chalcopyrite MgSiAs2 (I-42d): calculated and measured properties

### Band gap
| source | value | notes |
|---|---|---|
| measured | 1.83 eV | - |
| SCAN | 1.49 eV | calculated |
| GW (G0W0@PBEsol) | 1.70 eV | calculated |
| MS2 | 1.54 eV | calculated |
| DFT-r2SCAN | 1.52 eV | calculated |
| DFT (LDA) | 1.09 eV | calculated |
| DFT-PBE | 1.26 eV | calculated |
| GW (G0W0@r2SCAN) | 2.17 eV | calculated |
| mBJ | 1.90 eV | calculated |
| rVV10 | 1.22 eV | calculated |
| HSE06+D3 | 1.68 eV | calculated |
| DFT-PBEsol | 1.06 eV | calculated |
| evGW0@r2SCAN | 1.74 eV | calculated |
| evGW0 | 2.17 eV | calculated |
| GW (G0W0@HSE06) | 1.96 eV | calculated |

### Lattice constant c
| source | value | notes |
|---|---|---|
| measured | 10.6 Å | - |
| DFT-r2SCAN | 10.7 Å | calculated |
| DFT-PBEsol | 10.62 Å | calculated |
| DFT-PBE | 10.82 Å | calculated |
| DFT-HSE06 | 10.69 Å | calculated |

### Lattice constant a
| source | value | notes |
|---|---|---|
| measured | 5.908 Å | - |
| DFT-HSE06 | 5.911 Å | calculated |
| DFT-PBEsol | 5.936 Å | calculated |
| DFT-r2SCAN | 5.912 Å | calculated |
| DFT-PBE | 5.967 Å | calculated |